Simulation summary

At the PET-OMat-S (machine-learned potential) level, InGa2As3 (P3m1) shows a formation energy of -0.27 eV atom⁻¹.
At the PBE level, tetragonal Rb2AgBiCl6 (rubidium silver bismuth chloride) (No. 123) (at 2 GPa) shows a lattice constant a of 5.326 Å, a c-axis length of 10.85 Å, a mass density of 3.779 g/cm3, an average nearest-neighbor distance of 2.798 Å, a minimum first-shell coordination distance d_min of Cl of 2.650 Å and a first-shell Cl bond distance (max.) of 2.663 Å.
At the HSEsol level, hexagonal diamond (carbon) shows a theoretical energy gap of 4.30 eV. Measurements on C (diamond, Fd-3m) find a band gap of 5.6 eV (300 K).
According to PET-OMat-S (machine-learned potential), cubic ScPtCu4 intermetallic (No. 216) has a volume of 13.7 A^3/atom.
At the PBE+D3(BJ) level, rock-salt tin monophosphide (+1.5% uniaxial strain along [001]) shows a volume of 21.7 A^3/atom.
According to PET-OMAD-S (machine-learned potential), pyrochlore cadmium osmate (-3% uniaxial strain along [111]) has a strain energy Es of 8.317 meV/atom and an applied uniaxial stress (σ > 0 for tension) of -7.250 GPa.
At the rigid-ion Morse (force field) level, pyrochlore gadolinium stannate (-3% biaxial strain in the (001) plane) shows a volume of 12.9 A^3/atom.
At the PBEsol level, BaMgF4 (R-3m) shows a volume of 14.7 A^3/atom. Measurements on BaMgF4 (Cmc21) find a volume of 14.44 Å³/atom (100 K, diffraction).
According to SevenNet-l3i5 (machine-learned potential), InAl2Sb3 (P3m1) (+1% uniaxial strain along [0001], other dimensions held) (remark: without LO-TO splitting) has a highest optical phonon frequency at Γ of 262 cm⁻¹.
According to WC, monoclinic Tl2Ga2SbBi3 (No. 6) (-3.6% biaxial strain in the (001) plane) has a theoretical energy gap of 0.00 eV.
According to GW (G0W0@PBEsol), 2H-silicon carbide (-1.5% biaxial strain in the (10-10) plane) has a theoretical energy gap of 3.09 eV. As measured, unstrained SiC (2H, P63mc) has a band gap of 3.2 eV.
At the PBEsol level, NbCoAl (Amm2) (+0.5% uniaxial strain along [010]) shows a D(E) averaged from about 0.4 eV below to about 0.4 eV above EF of 0.946 states/eV per atom, a strain energy Es of 0.278 meV/atom and an applied uniaxial stress (σ > 0 for tension) of 1.501 GPa.
According to MACE-MPA-0 (machine-learned potential), 1T-tungsten telluride (No. 164) (remark: doubtful: it includes the strain energy of another functional's geometry) has a structural energy difference relative to the Pmn21 form of 184.6 meV/atom.
At the PBE level, cubic barium titanium oxide (-1.6% biaxial strain in the (001) plane) shows a theoretical Eg (direct) of 1.924 eV. Experimentally, unstrained BaTiO3 (Pm-3m) has a band gap of 3.41 eV (thermal gap from high-temperature equilibrium conductivity (above 600 C), conductivity minimum vs PO2).
At the GW (G0W0@PBE) level, ZnMgFeH6 (F-43m) shows a theoretical Eg (direct) of 2.776 eV.
At the PBEsol level, trigonal strontium hafnium lead oxide (Sr3Hf2PbO9) (No. 164) shows a mass density of 7.598 g/cm3, an average nearest-neighbor distance of 2.221 Å, a lattice constant a of 5.847 Å, a c-axis length of 7.168 Å and an average distance from the Pb site to its 6 nearest neighbors of 2.119 Å.
According to PET-OMAD-S (machine-learned potential), w-BN (P63mc) has a volume of 5.9 A^3/atom. Measurements on BN (F-43m) find a volume of 5.91 Å³/atom (diffraction).
According to PBE, cubic ordered Ba0.5Sr0.5Hf0.5Zr0.5O3 (No. 216) (on the lattice of BaSrHfTiO6) (remark: doubtful) has a hole conductivity effective mass (directional harmonic mean) of 1.248 m_e.
According to PBEsol, Y2TiAlO6 (P4/mmm) has a mass density of 5.427 g/cm3, an average nearest-neighbor distance of 2.013 Å, a lattice constant a of 5.313 Å, a c-axis length of 3.779 Å and an average distance from the Y site to its 12 nearest neighbors of 2.662 Å.
At the r2SCAN level, monoclinic ScTaO4 (scandium tantalate) (No. 7) (-1% biaxial strain in the (010) plane) shows a lattice constant a of 4.985 Å, a b of 5.120 Å, a c-axis length of 5.126 Å, a mass density of 7.452 g/cm3, an average nearest-neighbor distance of 1.997 Å and a minimum first-shell coordination distance d_min of Sc of 2.062 Å.
According to EAM (force field), orthorhombic Ni3Pd intermetallic (No. 25) has a VRH shear modulus G of 53.69 GPa, a polycrystalline Young's modulus (Hill) of 143.2 GPa, a VRH Poisson's ratio of 0.334, a longitudinal sound velocity vl (polycrystalline) of 4.720 km s⁻¹, a transverse elastic wave velocity in the polycrystal of 2.357 km s⁻¹ and a Debye temperature ΘD from the average sound velocity of 342.6 K.
According to PBE, a two-dimensional (2D) nanosheet of GeYSbTe4 has a theoretical energy gap of 0.00 eV.
According to rev-vdW-DF2, tetragonal zinc copper tungsten oxide (ZnCu2WO4) (No. 123) has a mass density of 8.816 g/cm3, an average nearest-neighbor distance of 2.070 Å, a lattice constant a of 3.857 Å, a c-axis length of 5.576 Å and an average distance from the W site to its 4 nearest neighbors of 2.251 Å.
At the PBEsol level, orthorhombic ZnGeCS (No. 25) shows a bulk modulus B0 of 112 GPa.